Cs3BP2(110) slab [C2/c], 13.2 Å film by LDA (remark: doubtful: it includes the strain energy of another functional's geometry) => surface energy γ 0.3 J/m^2
Si5C3(11-20) slab [P3m1], 6.3 Å film by non-SCC DFTB (tight binding) => surface energy γ 1.2 J/m^2
Co2Cu2Al [I4/mmm], (001) surface, 14.2 Å film by BEEF-vdW => E_vac − E_F 4.7 eV
BC8 Si(110) slab, 9.3 Å film, hydrogen-capped by HSE06 => EA 3.9 eV
Ta3Al2(100) slab [P4/mbm], 13.8 Å film by PBEsol => surface energy γ 2.9 J/m^2
USbBi [P4/nmm], Cd_Bi, 1 in 8 by PBEsol => electronic DOS in a window of about ±0.4 eV centered on the Fermi energy 2.249 states/eV per atom, total spin magnetic moment of the cell 0.002 μB, largest local magnetic moment (spin contribution) 1.973 μB
SnAu2F8, Hg substituting for Au in a sheet, 1 in 6 by r2SCAN+rVV10 => total spin magnetic moment of the cell 1 μB, largest local magnetic moment (spin contribution) 0.362 μB
Co2NiCu(11-20) slab [P3m1], 3.7 Å film by PBEsol => magnetization M 1.1 μ_B/atom
ErTiGe [P4/nmm] by PBEsol => magnetization M 0.9 μ_B/atom [observed: saturation moment per atom 2.767 μB (polycrystal, in a saturating field, 2 K, magnetisation isotherm up to 7 T)]
ordered HgS0.5Te0.5(110) slab [I-42d], 6.6 Å film by PBEsol+D3(BJ) => theoretical direct band gap 0.845 eV
Cu2CdGeTe4 [I-42m], Lu_Cd, 1 in 4 by HSE06 => theoretical widest gap in the density of states around E_F 0.393 eV, theoretical highest occupied to lowest unoccupied eigenvalue gap 0.000 eV
KZrTe2 [R3m] by OFR2 => electronic DOS in a window of about ±0.4 eV centered on the Fermi energy 0.565 states/eV per atom